Simulation summary

We ran r²SCAN on cubic ZnIr4Sc3 (Im-3m) and found that its computed energy gap is 0.00 eV. We ran r²SCAN+rVV10 on orthorhombic LaGe (Pnma) (spin-unpolarized) and found that its computed energy gap is 0.00 eV. As measured, LaGe (Pnma) has a band gap of 0 eV (a metal, no gap). We ran HSE on tetragonal Ga2BaTe4 (P4/nbm) and found that its computed energy gap is 1.15 eV. When rhombohedral S (R-3) is calculated with r²SCAN+rVV10, the computed energy gap is 2.11 eV. In experiments on S (Fddd), the band gap is 2.5 eV. We ran HSE on wadsleyite (Mg2SiO4) and found that its computed energy gap is 6.63 eV. In the lab, Mg2SiO4 (forsterite, olivine, Pnma) shows a band gap of 8.8 eV (approximate). We ran HSE on tetragonal CdCu4Pd15 (P4/mmm) and found that its computed energy gap is 0.00 eV. When tetragonal Zn4Rh (I4/m) is calculated with r²SCAN, the computed energy gap is 0.00 eV. When cubic GaMg3N (Pm-3m) is calculated with HSE, the computed energy gap is 0.00 eV.